First-principles data

At the HSE06+D3 level, beta-K3AlF6 shows a cell volume per atom of 14.8 Å³/atom.
According to PBE, Na2Mg(CO3)2 (R-3) has a formation energy from the elements of -1.88 eV/atom.
According to PBE0, cubic ZrC has a polycrystalline shear modulus G of 184 GPa, an E_iso of 440 GPa, a ν_iso of 0.193, an elastic modulus C11 of 500 GPa, an elastic modulus C12 of 108 GPa and an elastic modulus C13 of 108 GPa. Experiment gives it a shear modulus of 170 GPa (single crystal), a Young's modulus of 400 GPa (B1), a Poisson's ratio of 0.2 (face-centred cubic), a C11 of 472 GPa (cubic, single crystal, 298 K) and a C12 of 98.7 GPa (single crystal, 298 K, carbon-deficient, ZrC0.89 to ZrC0.94).
According to HSE06, Ag2VI3O11 (No. 61) (geometry optimized at the r²SCAN+rVV10 level) has a computed direct gap Eg^dir of 2.12 eV.
At the revPBE level, BiTeI (P3m1) (remark: it relaxed far from the starting structure) shows a cell volume per atom of 56.4 Å³/atom.
At the rVV10 level, HgIn2S4 (No. 227) shows a cell volume per atom of 24.4 Å³/atom. Measurements on it find a volume of 22.57 Å³/atom (diffraction).
According to rVV10, 1T-VSe2 (No. 164) (remark: the same as without the splitting, since it is a metal in rVV10) has a highest Γ-point phonon frequency including LO-TO splitting of 308 cm^-1.
At the revPBE+D3 level, Nb3Br8 (No. 166) shows a computed electronic band gap of 0.06 eV. In the lab, Nb3Br8 (R-3m) shows an optical gap of 0.37 eV (layer-dimerized low-temperature phase, single crystal, FTIR transmission spectroscopy).
At the AM05 level, Ce3Al (P63/mmc) shows a cell length a of 6.559 Å and a unit cell dimension c of 5.272 Å. Experimentally, it has a = 7.05, c = 5.462 Å (α, A3).
According to HSE06, hcp Cd (P63/mmc) has a polycrystalline shear modulus G of 25.7 GPa, an E_iso of 65.6 GPa, a ν_iso of 0.275, an elastic modulus C11 of 110 GPa, an elastic modulus C12 of 37.5 GPa and an elastic modulus C13 of 32.5 GPa. Experiment gives Cd (P63/mmc) a shear modulus of 24 GPa (hexagonal), a Young's modulus of 62 GPa (polycrystal, 298 K), a Poisson's ratio of 0.3 (hexagonal, polycrystal), a C11 of 114.5 GPa (hexagonal, single crystal, 300 K), a C12 of 40.4 GPa (hcp, single crystal, 298 K) and a C13 of 39.9 GPa (hcp, single crystal, 300 K, adiabatic).
At the r²SCAN-L level, skutterudite CeRu4P12 shows a cell volume per atom of 15.6 Å³/atom.
According to B3LYP, tetragonal CsAuBr3 perovskite (No. 139) (geometry optimized at the r²SCAN+rVV10 level) has a computed electronic band gap of 1.06 eV. When it is measured, the band gap is 1.6 eV (optical measurement).